| compound | space group | system | experimental value | method | remark | result |
|---|---|---|---|---|---|---|
| C7 Nb10 (010) | C2/m | 15.5 Å thick film | - | PBEsol | - | surface energy per unit area 2.94 J m⁻² |
| Bi1 Na1 Sr1 | - | (10-10) film, ca. 7 Å thick, in the ordered crystal's own setting, outermost Sr sites occupied by Ca | - | GW (G0W0@r²SCAN) | - | calculated minimum direct band gap 1.181 eV |
| P1 Sn3 Zr5 | P6₃/mcm | P-site Bi, 1 in every 4 substituted | - | PET-MAD-S 1.6 (machine-learned potential) | - | substitution energy E_sub 3.36 eV |
| Hf1 S1 Se9 Sn4 | - | Se-site As (site 2 of 9) in a sheet, 1 in every 18 substituted | - | r²SCAN | - | cell length a 3.783 angstrom; lattice parameter b 16.70 angstrom; thickness t measured between outermost atomic centres 3.327 angstrom; avg. dopant–NN distance (3 neighbors) 2.716 angstrom; per-atom area change ΔA/A0 -0.351 % |
| Mo1 Se6 Te2 W3 | Imm2 | neutral Mo-on-Te antisite, 24-atom supercell | - | PBEsol | - | calculated energy gap between occupied and unoccupied states 0.000 eV |
| Rh3Si | I4/mcm | (101) surface, 6.5 Å film | - | MS1 | - | density of states within about 0.2 eV of the Fermi energy 0.864 states/eV per atom |
| BaNb2O6 | Pbam | Ir substituting for Nb, 1 in 8 | undoped BaNb2O6 (C2221): band gap 3.77 eV (powder, diffuse reflectance) | HSE06 | - | calculated largest energy gap near the Fermi level 1.537 eV; calculated energy gap between occupied and unoccupied states 1.537 eV; M_tot per cell 2 Bohr magnetons; max. atomic spin moment ms 0.978 Bohr magnetons |
| Hf2 Zn3 | - | (001) film, ~8 Å thick | - | PBEsol | - | WF 4.38 eV |
| C4 Fe2 Lu1 Mn2 Sc1 | C2 | - | - | r²SCAN | - | density of states within about 0.4 eV of the Fermi energy 0.506 states/eV per atom; energy relative to the composition-weighted average of LuScMn₄C₄ and LuScFe₄C₄ in their F222 forms -15.38 meV atom⁻¹ |
| Ag2Co2TeO6 | C2/m | - | - | r²SCAN | - | mean separation ⟨d⟩ between cobalt and its 6 closest neighbors 2.098 angstrom |
| Pb5 S3 Se1 Sn1 Te2 | Cm | - | - | LDA | doubtful: it includes the strain energy of another functional's geometry | energy relative to the composition-weighted average of SnPb₅S₃Te₃ and SnPb₅S₃Se₃ in their Cm forms -6.871 meV atom⁻¹ |
| alpha-Co | P6₃/mmc | substitutional Ge, 1 in every 36 substituted | - | r²SCAN | doubtful | M_tot per cell 60.28 Bohr magnetons |
| Al6 Co3 Rh1 Ru2 | Pm | neutral Co vacancy (site 1 of 3), supercell size: 36 atoms, reference: pure elements | - | HSE06 | doubtful: it includes the strain energy of another functional's geometry | defect formation enthalpy ΔHf 1.42 eV |
| TiPdAu2 | Pmmn | - | - | rev-vdW-DF2 | - | calculated VBM–CBM gap 0.00 eV |
| B1 Br1 Mg2 N2 | - | (010) film, ~10 Å thick, outermost B replaced by Ga | - | optB86b-vdW | - | valence band maximum below the vacuum level 5.14 eV |
| Pb4 Se5 Sn1 (100) | Immm | 6.4 Å thick film | - | r²SCAN | - | WF 4.50 eV |